Simulation summary

La2CuHfS6 (Fm-3m); DFT-PBEsol; volume 21 Å³/atom
Zn2SeTe (P3m1), +3% shear strain between [11-20] and [1-100]; DFT-PBE; mean distance to the nearest neighbour 2.531 Å; shortest distance from Se to its first shell of neighbours 2.486 Å; longest distance from Se to its first shell of neighbours 2.564 Å
cubic Ba<sub>2</sub>BiSbO<sub>6</sub>; MACE-MPA-0+D3(BJ) (machine-learned potential); volume 16 Å³/atom; vs measured: volume 15.79 Å³/atom (diffraction)
Mo1 S8 W3 (Pmm2), -1.2% biaxial strain in the (010) plane; GFN1-xTB (tight binding); energy relative to the unstrained cell 3.525 meV/atom; mean in-plane stress, positive in tension -2.808 GPa
Hf3NbN4 (P4/mmm); revPBE; volume 12 Å³/atom
Li2SrSnS4 (I-42m), +2.4% uniaxial strain along [100]; CHGNet 0.3.0 (machine-learned potential); energy relative to the unstrained cell 1.278 meV/atom; uniaxial stress, positive in tension 0.746 GPa
CsCl-type RhAl, at 15 GPa; DFT (r2SCAN); lattice constant a 2.918 Å; density 8.680 g/cm³; mean distance to the nearest neighbour 2.527 Å; shortest distance from Rh to its first shell of neighbours 2.527 Å; longest distance from Rh to its first shell of neighbours 2.527 Å; change in volume -5.883 %; vs measured: RhAl (CsCl type, Pm-3m) at ambient pressure: a = 2.99 Å; RhAl (Pm-3m) at ambient pressure: density 8.1 g/cm³ (X-ray)
Hf1 N3 Ti1 V1 (P3m1), +0.8% biaxial strain in the (10-10) plane; AM05; density of states within about 0.2 eV of the Fermi level 0.481 states/eV per atom; energy relative to the unstrained cell 2.172 meV/atom; mean in-plane stress, positive in tension 4.383 GPa
Mg2Cr2Ta2O9 (C2/c); DFT (r2SCAN); net moment 0.5 μB/atom
S1 Se1 W1, nanosheet, -2% biaxial strain in its plane; DFT-PBE (remark: without LO-TO splitting); top optical phonon 411 cm-1
Pb3GeSn2 (Imm2), +1.5% biaxial strain in the (010) plane; MACE-MPA-0 (machine-learned potential); energy relative to the unstrained cell 1.864 meV/atom; mean in-plane stress, positive in tension 0.540 GPa
Al1 Cl3, nanosheet, -1% biaxial strain in its plane; DFT (r2SCAN); mean distance to the nearest neighbour 2.316 Å; height between the outermost atoms 2.659 Å; shortest distance from Cl to its first shell of neighbours 2.316 Å; longest distance from Cl to its first shell of neighbours 2.316 Å
Pb5SSe4 (I4/mmm), -1.5% biaxial strain in the (110) plane; DFT-PBE; theoretical smallest direct gap 0.234 eV
NaNF6 (Fm-3m); DFT-PBEsol (remark: doubtful); volume 14 Å³/atom
Hf1 Si2 Ti1 (Cmmm); DFT-PBEsol; volume 16 Å³/atom
La3Si2 (P4/mbm); RPBE; volume 29 Å³/atom
sidorenkite (Na<sub>3</sub>MnCPO<sub>7</sub>), -0.8% uniaxial strain along [010]; DFT-PBEsol; net moment 0.4 μB/atom
K1 Ni1 O9 P3 (R3), -0.75% biaxial strain in the (11-20) plane; DFT-PBE; volume 15 Å³/atom; vs measured: unstrained K1 Ni1 O9 P3 (R3): volume 14.58 Å³/atom (diffraction)
MgZnO2 (P3m1), +3.6% biaxial strain in the (0001) plane; HSE06@PBE; theoretical band gap 3.3 eV; vs measured: MgZnO2 (alloy, P63mc): band gap 4.5 eV (film)
C5 Si4 Sn1 (I-4); DFT (LDA) (remark: doubtful); mean electron mass 0.29 m_e
cubic perovskite BaZrO<sub>3</sub>, -2.4% uniaxial strain along [110], other dimensions held; DFT-PBEsol; theoretical smallest direct gap 3.183 eV; vs measured: unstrained BaZrO3 (cubic perovskite, Pm-3m): smallest direct gap 5.3 eV (Gamma-Gamma)
InAl3As4 (P-43m), +0.75% uniaxial strain along [001]; GFN1-xTB (tight binding); volume 23 Å³/atom
Sb2SeTe2, sheet, +0.5% biaxial strain in its plane; DFT-PBE (remark: doubtful); ionization energy 5.6 eV
Ga1 Lu1 O3 (P6<sub>3</sub>/mmc), on the lattice of LuAlO3; DFT (r2SCAN); mean electron mass 0.35 m_e
Al1 Ga2 N5 Sc2 (I4mm); PET-OMat-S (machine-learned potential) (remark: without LO-TO splitting); top optical phonon 743 cm-1
Al1 P1 (R-3m); DFT-PBE; shear modulus (Hill average) 43.45 GPa; Young's modulus (Hill average) 109.0 GPa; elastic constant C11 136.9 GPa; elastic constant C12 44.23 GPa; elastic constant C13 33.09 GPa
Ge3 Pt4 Si1 (Pm); WC (remark: doubtful: it includes the strain energy of another functional's geometry); energy of formation -0.6 eV/atom
Cs4 S4 Sn1 (P-43m); PET-MAD-S 1.6 (machine-learned potential); energy of formation -1.2 eV/atom
C1 N3 Nb4 (Imm2); DFT-PBEsol; longest distance from C to its first shell of neighbours 2.220 Å
Ni4 Pb1 Si3 V4 (P-43m); DFT-PBE; net moment 0.3 μB/atom
Al4 Ni2 Ta1 Ti1 (Pmm2), +2.25% shear strain between [001] and [010]; revTPSS; density of states at the Fermi level 0.647 states/eV per atom
Ga1 In1 N2 (P3m1), at 3 GPa; PET-OMAD-S (machine-learned potential); volume 13 Å³/atom